DFT results

DFT-PBE gives AlGaN2 (Cm) a low-frequency dielectric constant of 9.7.
DFT-PBEsol gives VBiO4 (P4/nbm) a low-frequency dielectric constant of 64.8. As measured, VBiO4 (C2/c) has a static permittivity of 68 (polycrystal, microwave measurement at 5 GHz).
DFT-PBE predicts that PtCs2Cl6 (Fm-3m) has a low-frequency dielectric constant of 5.9.
DFT-PBEsol gives ZnCd5S6 (P31m) (remark: doubtful) a low-frequency dielectric constant of 9.6.
r2SCAN+D3(BJ)-ATM gives SnZn3MgSiO8 (R3m) a low-frequency dielectric constant of 12.9.
DFT-PBEsol gives RbLiO (Pnma) a low-frequency dielectric constant of 11.4.
DFT-PBEsol predicts that hexagonal CdS (remark: doubtful) has a low-frequency dielectric constant of 9.6. Measurements on it find a static permittivity of 9.02 (300 K, for shear acoustic mode).
DFT-PBEsol gives M'-LuTaO4 (P2/c) a low-frequency dielectric constant of 18.0. Experiment gives it a static permittivity of 16.2 (M'-type fergusonite, P2/a, ceramic, 300 K, infrared reflectivity fit).
DFT-PBEsol gives Cs4Br3Cl (Im-3m) a low-frequency dielectric constant of 9.0.
DFT-PBE predicts that GaAlInScN4 (Pm) has a low-frequency dielectric constant of 12.1.
DFT-r2SCAN predicts that TaNaO3 (R-3) has a low-frequency dielectric constant of 11.9. Measurements on TaNaO3 (Pnma) find a static permittivity of 113.8 (polycrystal, microwave measurement at 3.52 GHz).
DFT-PBEsol predicts that CsMgF3 (Pm-3m) has a low-frequency dielectric constant of 7.4.